Crystal, Space group, System, Method, Remark, Result, experimental value
C2N2S3, "Pnma, orthorhombic", at 4 GPa, GW (G0W0 from PBEsol), -, computed bandgap 4.01 eV, -
CaTiPb2O6, P4mm, -, GW (G0W0 from PBE), -, computed bandgap 1.41 eV, -
C9H6FNO3S, "P-1, triclinic", -, HSE06+D3, doubtful: two programs disagree under rVV10, cell parameter along the b axis 7.799 Å, "a = 5.682, b = 7.984, c = 11.594 Å (single crystal, 298 K, single-crystal X-ray diffraction, on the paper's own axes)"
SrCu2O2, "I41/amd, tetragonal", (110) in-plane biaxial strain of +0.5%, PBEsol, -, ΔE vs. the undeformed cell 0.332 meV/atom, -
BaBiO3, "Pm-3m, cubic", -, PBEsol, -, formation energy per atom -1.91 eV atom⁻¹, -
MnPd2Li, "Fm-3m, cubic", -, MACE-MPA-0 (machine-learned potential), -, Hill-averaged shear modulus G_H 36.87 GPa; aggregate Young's modulus Y (VRH) 98.18 GPa; elastic tensor component C11 116.9 GPa; elastic tensor component C12 87.25 GPa; elastic tensor component C44 66.70 GPa; isotropic Poisson ratio (VRH) 0.332, -
ordered WS1.5Se0.5, "R3m, rhombohedral", -, LDA, -, computed bandgap 0.81 eV, -
TaNbCr2Co2, Imm2, -, PBEsol, -, formation energy per atom -0.15 eV atom⁻¹, -
Nb2SiC, P63/mmc, -1% biaxial strain in the (0001) plane, PET-OMAD-S (machine-learned potential), -, ΔE vs. the undeformed cell 1.938 meV/atom; mean in-plane stress σ_∥ (positive = tensile) -2.194 GPa, -
hcp Fe, P63/mmc, -, AM05, -, average DOS within approximately ±0.2 eV of the Fermi level 1.179 states/eV per atom; average v_F 3.671 10⁵ m/s, -
rocksalt HgS, "Fm-3m, cubic", -, r2SCAN, -, cell volume per atom 21.2 A^3/atom, HgS (F-43m): volume 25.05 Å³/atom (diffraction)
Ta7W, C2/m, -, PET-OMat-S (machine-learned potential), -, cell volume per atom 18.0 A^3/atom, -
Hg2CuTi-type Mn2CoGe, -, +2.4% [110] uniaxial strain, PBEsol, doubtful, net spin moment 0.75 μB/atom, "unstrained Mn2CoGe (F-43m): saturation moment per atom 0.7475 μB (polycrystal, 5 K, SQUID)"
A15-type V3Ge, -, -, PBEsol, -, average DOS within approximately ±0.2 eV of the Fermi level 1.534 states/eV per atom, -
ZrNbSi2As2, "P4mm, tetragonal", -, r2SCAN, -, formation energy per atom -0.74 eV atom⁻¹, -
ScPd2Al3, P6/mmm, -, HSE06, -, lowest ω_opt(Γ) (< 0 if imaginary) 43.88 cm^-1, -